DFT results

[r²SCAN+rVV10] Pnma SrZrO3(001) on Pnma LaYO3(100): interface separation energy = 2.71 J m-2, minimum interfacial distance = 2.09 Å, interface dipole potential step ΔV = 0.00538 eV
[r²SCAN+rVV10 with HSE06 band edges] PtSTe/PtS2 vdW heterojunction: Ec(PtSTe) - Ec(PtS2) = 0.260 eV
[r²SCAN+rVV10 with HSE06 band edges] AgYTe2 (001) covered by RbCl (100), coincidence cell 2: Ev(RbCl) - Ev(AgYTe2) = -3.24 eV, Ec(RbCl) - Ec(AgYTe2) = 1.62 eV
[r²SCAN+rVV10 with HSE06 band edges] LaGaO3 (110) covered by Ca2SnO4 (010): Ev(Ca2SnO4) - Ev(LaGaO3) = -0.0612 eV, Ec(Ca2SnO4) - Ec(LaGaO3) = -1.09 eV
[r²SCAN] Ta/InAlAs2 (001) interface: specific interface energy γi = 0.266 J m-2
[r²SCAN] Bi2Re3O12 (I4/mmm): magnetic moment = 0.00 μ_B/atom
[r²SCAN] TaB (tantalum monoboride) (Cmcm): bulk modulus B0 = 301 GPa; vs expt.: bulk modulus = 302 GPa (compression measurement)
[HSE06] InSeS (P21/c): computed VBM–CBM gap = 2.12 eV